Computed values

When NaI (space group Fm-3m) is calculated with r²SCAN+D4, the cell parameter a is 6.430 angstrom. Experimentally, it has a = 6.47 Å. When cubic Sn2Ta2O7 (space group No. 227) is calculated with r²SCAN+D3, the cell parameter a is 10.603 angstrom. In the lab, it shows a = 10.475 Å (pyrochlore, powder). When Heusler Co2TiAl is calculated with revPBE+D3, the cell parameter a is 5.732 angstrom. In the lab, it shows a = 5.85 Å (powder X-ray diffraction). We ran vdW-DF3-opt2 on Cs2ZnGe3S8 (space group P21/c) (remark: it relaxed far from the starting structure) and found that its cell parameter a is 7.253 angstrom, its lattice parameter b is 16.999 angstrom, its unit cell dimension c is 14.861 angstrom and its angle between the a and c axes is 125.03 °. When Th3P4-type La3S4 is calculated with B3LYP, the cell parameter a is 8.874 angstrom. As measured, it has a = 8.73 Å. When Cs2AgSbCl6 double perovskite (space group Fm-3m) is calculated with optB86b-vdW, the cell parameter a is 10.647 angstrom. Experiment gives it a = 10.664 Å (single crystal, 213 K, single-crystal X-ray diffraction). We ran LDA on orthorhombic K3SbS4 and found that its cell parameter a is 10.316 angstrom, its lattice parameter b is 10.969 angstrom and its unit cell dimension c is 7.471 angstrom. Measurements on it find a = 10.731, b = 11.279, c = 7.709 Å (powder, 295 K, synchrotron X-ray diffraction, on the paper's own axes). When PbVO2(SeO3)F (space group Pbca) is calculated with r2SCAN, the cell parameter a is 8.159 angstrom, the lattice parameter b is 12.974 angstrom and the unit cell dimension c is 9.848 angstrom. Measurements on it find a = 8.147, b = 13.026, c = 9.812 Å (293 K, diffraction, on the paper's own axes).